When Mo (Im-3m) is measured, the volume is 15.57 Å³/atom (diffraction). We ran PBEsol on cubic Mo (molybdenum) [Fm-3m] and found that its V/N is 16 Å^3/atom.
When Sr2CoH5 [I4mm] is calculated with MACE-MPA-0 (machine-learned potential), the ΔE<sub>f</sub> is -0.5 eV per atom.
When MnAl6Si2 [P-62m] is calculated with r²SCAN+rVV10, the electronic DOS in a window of about ±0.2 eV centered on the Fermi energy is 0.282 states/eV per atom.
We ran r2SCAN on NiAs-type IrSn [P63/mmc] (+1.5% biaxial strain in the (11-20) plane, other dimensions held) and found that its average nearest-neighbor distance ⟨d<sub>NN</sub>⟩ is 2.727 angstrom, its minimum first-shell distance around Ir is 2.727 angstrom and its distance from iridium to the furthest atom in its first coordination sphere is 2.864 angstrom.
When Ta4Fe2NiPdSn4 [I-4] is calculated with MACE-MPA-0 (machine-learned potential), the C44 is 53.69 GPa, the ν (Hill average) is 0.355, the longitudinal sound speed in the polycrystalline material is 4.877 km/s, the transverse elastic wave velocity in the polycrystal is 2.309 km/s and the Debye temperature from elastic constants is 294.4 K.
When orthorhombic Sc<sub>6</sub>Co<sub>2</sub>Ru<sub>3</sub> [Immm] is calculated with PBEsol, the ΔE<sub>f</sub> is -0.4 eV per atom.
When tetragonal TaWSi<sub>4</sub> [P4/nmm] is calculated with WC, the electronic DOS in a window of about ±0.4 eV centered on the Fermi energy is 0.213 states/eV per atom.
We ran LDA on trigonal ZrMo<sub>2</sub>O<sub>8</sub> (zirconium(IV) molybdate) [P-3m1] (P = 6 GPa) and found that its electron band mass is 0.84 mₑ.